Crystal  Space group  System  Method  Result  measured
GaAlO3  R-3  at 12 GPa  PBE  cell volume per atom 9.0 Å3/atom  -
trigonal PdTeSe  P3m1, No. 156  -  LDA  ΔH$_f$ -0.37 eV atom⁻¹  -
PbCl2  Fm-3m  -  PBEsol  cell volume per atom 27.6 Å3/atom  PbCl2 (Pnma): volume 25.91 Å³/atom (diffraction)
Li12TeMoN8  P-4m2  -  PET-OMat-S (machine-learned potential)  isotropic shear modulus μ (Hill approximation) 68.45 GPa; Young's modulus E in the Hill approximation 158.9 GPa; single-crystal elastic constant C11 175.4 GPa; single-crystal elastic constant C12 39.87 GPa; single-crystal elastic constant C13 31.56 GPa; single-crystal elastic constant C33 149.6 GPa  -